First-principles data

We ran PBE+D3 on tetragonal K3HI2 in P4/mmm, #123 (on the lattice of Rb3HI2) and found that its conduction-band effective mass is 0.48 m_0.
We ran PET-OMat-S (machine-learned potential) on In2Sc3Al3N8 in Pm and found that its G_Hill is 61.10 GPa, its Young's modulus (Voigt–Reuss–Hill average) is 160.6 GPa, its Poisson's ratio (Hill) is 0.314, its longitudinal sound velocity vl (polycrystalline) is 7.190 km/s, its polycrystalline shear wave velocity is 3.742 km/s and its Debye temperature from elastic constants is 526.7 K.
When MoFe2B4 in Immm is calculated with MACE-MPA-0 (machine-learned potential), the volume is 8.2 Å^3/atom. In the lab, it shows a volume of 8.47 Å³/atom (diffraction).
We ran PBEsol on CsCl-type RuSi in Pm-3m, #221 (remark: doubtful) and found that its density of states within about 0.2 eV of the Fermi energy is 0.129 states/eV per atom.
We ran WC on cubic HfH2 and found that its density of states within about 0.2 eV of the Fermi energy is 0.415 states/eV per atom and its mean magnitude of the group velocity on the Fermi surface is 2.805 10⁵ m/s.
When Sn6SSe5 in C2/m is calculated with PET-OMat-S (machine-learned potential), the ΔEf is -0.43 eV atom⁻¹.
We ran LDA on tetragonal Sr2TiMnO6 in P4/mmm, #123 (+1% uniaxial strain along [100]) (remark: not the ground state) and found that its magnetization M is 0.30 μB/atom.
When orthorhombic GaAl2As3 in Cmcm, #63 (at 8 GPa) is calculated with PBEsol, the density of states within about 0.4 eV of the Fermi energy is 0.384 states/eV per atom.
When IrAgCu in P3m1 is calculated with PW91, the density of states within about 0.2 eV of the Fermi energy is 0.737 states/eV per atom.
When rhombohedral LaLuAl2O6 in R32, #155 (+3% biaxial strain in the (0001) plane, other dimensions held) is calculated with PBE (remark: doubtful), the conduction-band effective mass is 0.46 m_0.
We ran PBE on orthorhombic CaCu3Zn2 in Cmmm, #65 (-2% biaxial strain in the (010) plane) and found that its volume is 15.8 Å^3/atom.
When rhombohedral InBN2 in R3m, #160 (at 2 GPa) is calculated with HSE06@PBE, the theoretical band gap Eg is 1.83 eV.